At the r²SCAN level, CaYPt2 (Fm-3m) shows a density of states within about 0.2 eV of the Fermi level of 0.411 states/eV per atom, a mean Fermi velocity of 8.550 10⁵ m/s, a Drude plasma energy (mean over directions) of 6.551 eV and a resistivity times mean free path, ρλ (mean over directions) of 10.61 10⁻¹⁶ Ω m².

According to PET-OMat-S (machine-learned potential), Cr2YGeSi (#107) (remark: not the ground state; without LO-TO splitting) has a highest zone-center phonon of 391 cm-1.

According to HSE06, WTiTa2Si4 (#25) has a density of states within about 0.2 eV of the Fermi level of 0.319 states/eV per atom.

According to optB86b-vdW, Ti3PtN (Pmmm) (remark: doubtful: it includes the strain energy of another functional's geometry) has a formation energy of -1.18 eV/atom.

As measured, unstrained AgGaO2 (Pna21) has a band gap of 2.19 eV (powder). At the HSE06 level, alpha-AgGaO2 (R-3m) (+3% uniaxial strain along [1-100]) shows a theoretical smallest direct gap of 3.428 eV.

At the rVV10 level, Ca2TeBr2 (#12) shows a volume of 32.6 Å³/atom.

At the GGA-PBEsol level, K2YBiSe3S (Pm) shows a static dielectric constant of 17.9.

At the MACE-MPA-0 (machine-learned potential) level, ZnPb3SeTe3 (#6) shows a volume of 36.1 Å³/atom.

At the v2-sregTM level, BeAg2SnO4 (I-4) (remark: doubtful: the gap is so narrow that the bands may be crossed or inverted) shows a theoretical band gap of 0.07 eV.

According to r2SCAN+rVV10, ZrCs2Br5I (#107) has a hole mass (harmonic mean over directions) of 0.960 m_e.

According to GGA-PBEsol, HgSrAsH (#156) (remark: doubtful) has a mean electronic relative permittivity of 15.10 and a long-wavelength refractive index (mean over directions) of 3.885.

As measured, WSe2 (P63/mmc) has a highest zone-centre phonon of 310 cm⁻¹ (resonant Raman scattering). According to rVV10, Td-WSe2 (Pmn21) (remark: without LO-TO splitting) has a highest zone-center phonon of 281 cm-1.

At the MACE-MPA-0 (machine-learned potential) level, CdZnIn4O8 (R3m) (-0.8% biaxial strain in the (0001) plane) shows an energy relative to the unstrained cell of 1.319 meV/atom and a mean in-plane stress, positive in tension of -1.925 GPa.

According to HSE03, TiNH (#216) has a volume of 8.3 Å³/atom.

According to r²SCAN, Ni2PtMn (#123) has a magnetic moment of 1.36 μB/atom.

According to MACE-MPA-0 (machine-learned potential), Ni2LaSbC (#63) has a shear modulus (Hill average) of 44.40 GPa, a Young's modulus (Hill average) of 115.6 GPa, a Poisson's ratio (Hill average) of 0.301, a longitudinal speed of sound in a polycrystal of 4.542 km/s, a transverse speed of sound in a polycrystal of 2.422 km/s and an elastic Debye temperature of 312.6 K.

At the HSE06 level, Ba2SH2 (I4/mmm) shows a volume of 22.7 Å³/atom.

At the r²SCAN level, GaInCdSe2Te2 (#5) (at 1 gigapascals) shows a lowest optical phonon at the zone centre (negative if imaginary) of 49.16 cm⁻¹, a mean electronic relative permittivity of 7.503 and a long-wavelength refractive index (mean over directions) of 2.739.

At the r²SCAN level, YBaNO (#123) shows a formation energy of -2.03 eV/atom.

At the HSEsol level, HgMgO2 (#166) (at 16 gigapascals) shows a volume of 11.6 Å³/atom.

At the HSE06 level, SnZn2Hf3 (#123) shows a volume of 19.4 Å³/atom.

At the HISS level, ZnMnO2 (#115) shows a volume of 12.6 Å³/atom.

At the LDA level, ZrTeS4 (#10) ([100], [010] shear strain component = +5.4%) (remark: without LO-TO splitting) shows a highest zone-center phonon of 320 cm-1.

According to GGA-PBEsol, WV6O12 (#148) has a density of states within about 0.4 eV of the Fermi level of 0.596 states/eV per atom and a spin polarisation near the Fermi level of 81.81 %.

At the r2SCAN+D3(BJ) level, BSF (#160) (remark: doubtful: two programs disagree under rev-vdW-DF2) shows a mean lattice thermal conductivity at 300 K of 23.98 W/(m K) and a lattice thermal conductivity across the c axis at 300 K of 34.67 W/(m K).

According to LDA, LiNa2SbSe4 (#82) (cell parameters taken from Na2LiPSe4) has a theoretical band gap of 0.72 eV.

At the r²SCAN level, BeZnSe2 (Pmc21) shows a mean electronic relative permittivity of 5.944 and a long-wavelength refractive index (mean over directions) of 2.438.

At the PET-OMat-S (machine-learned potential) level, Al4PAs3 (#25) shows a formation energy of -0.51 eV/atom.

At the HSE06 level, Al2PSb (#156) (-1.5% uniaxial strain parallel to [11-20]) shows a theoretical smallest direct gap of 0.871 eV.

At the r²SCAN level, ZnSn2O3 (#11) shows a formation energy of -1.30 eV/atom.

According to HSE06, AlSc2Na3Sb3H3 (#146) has a volume of 22.4 Å³/atom.

According to HSE06, TlBaSe6I (#187) (remark: doubtful) has a density of states within about 0.2 eV of the Fermi level of 0.247 states/eV per atom.